DFT results

Task: estimate the HSE06@PBE result for SnGe$_{4}$SeTe$_{4}$ [No. 8] (under biaxial strain of +2% in the (010) plane).
Answer: calculated band gap 0.6 eV

Task: estimate the HSE06 result for a freestanding sheet of MoS$_{2}$.
Answer: calculated band gap 2.3 eV

Task: estimate the HSE06@PBE result for MgZn$_{2}$O$_{3}$ [No. 186].
Answer: calculated band gap 3.1 eV
Experimentally, MgZn2O3 (alloy, P63mc) has a band gap of 3.99 eV (film, optical transmission).

Task: estimate the PBE0@PBE result for Al$_{12}$Sb$_{3}$PAs$_{8}$ [No. 8] (+1.5% (001) biaxial strain, out-of-plane dimension fixed).
Answer: calculated band gap 2.6 eV

Q: What does BLYP give for LaBiAl$_{2}$O$_{6}$ [No. 121]?
A: The calculated band gap is 2.7 eV.

Q: What does GGA-PBEsol give for La2MnVO6 [Fm-3m] (remark: not the ground state; doubtful)?
A: The calculated band gap is 0.0 eV.

Q: What does HSE06 give for CuAu-ordered Ga$_{0.5}$Al$_{0.5}$As?
A: The calculated band gap is 1.5 eV.

Q: What does GGA-PBE give for Pb$_{2}$ZrTiO$_{6}$ [No. 99]?
A: The calculated band gap is 2.5 eV.

Q: What does HSE06@PBE give for alpha-PbO2-type SnO$_{2}$ [No. 60]?
A: The calculated band gap is 2.6 eV.
Experiment gives SnO2 (Pbcn) a band gap of 3.74 eV (film, optical transmission).

Task: estimate the r²SCAN result for a freestanding sheet of TlGaSSe.
Answer: calculated band gap 0.7 eV

Task: estimate the PBE0 result for CsNaPb$_{2}$I$_{6}$ [No. 123].
Answer: calculated band gap 2.6 eV

Task: estimate the PBE+D3(BJ) result for CuO$_{2}$ [No. 63] (at 5 GPa).
Answer: calculated band gap 0.0 eV

Task: estimate the WC result for SmCrGe3 [P63/mmc].
Answer: calculated band gap 0.0 eV

Task: estimate the r²SCAN result for TaNbW5Mo [R3m] (+0.8% biaxial strain in the (0001) plane).
Answer: calculated band gap 0.0 eV

Q: What does GGA-PBE give for InGa$_{2}$AlO$_{6}$ [No. 8]?
A: The calculated band gap is 1.7 eV.

Task: estimate the LDA result for TaTiS2Se2 [C2/m] (-1.5% biaxial strain in the (100) plane).
Answer: calculated band gap 0.0 eV

Q: What does GW (G0W0@PBE) give for cubic CaTiO$_{3}$ [No. 221] (under biaxial strain of -1% in the (001) plane)?
A: The calculated band gap is 3.3 eV.
In experiments on unstrained CaTiO3 (orthorhombic, Pnma), the band gap is 3.6 eV.

Q: What does LDA give for CoNi$_{3}$GeSi$_{3}$ [No. 6] (at 1.5 GPa)?
A: The calculated band gap is 0.0 eV.

Task: estimate the GGA-PBE result for Si$_{3}$Ge$_{2}$Sn [No. 156] (under biaxial strain of +2.4% in the (10$\bar{1}$0) plane).
Answer: calculated band gap 0.0 eV

Q: What does PW91 give for ZnGeTe$_{2}$ [No. 123] (same cell size and shape as ZnCdTe$_{2}$)?
A: The calculated band gap is 0.0 eV.

Task: estimate the PBE+D3(BJ) result for Ga$_{8}$Te$_{2}$Se$_{3}$S$_{3}$ [No. 156] (remark: doubtful: the gap is so narrow that the bands may be crossed or inverted).
Answer: calculated band gap 0.1 eV

Q: What does HSE06@PBE give for a freestanding sheet of AlSe (uniaxially strained by +1.5% along a shortest lattice vector, transverse dimensions unchanged)?
A: The calculated band gap is 2.2 eV.

Q: What does PBE0 give for TlScF$_{4}$ [No. 123] (+3% axial strain along [001] at fixed cross-section)?
A: The calculated band gap is 6.7 eV.

Task: estimate the r2SCAN+D3(BJ) result for rutile GeO2 [P42/mnm].
Answer: calculated band gap 1.8 eV
Experimentally, it has a band gap of 4.6 eV (rutile).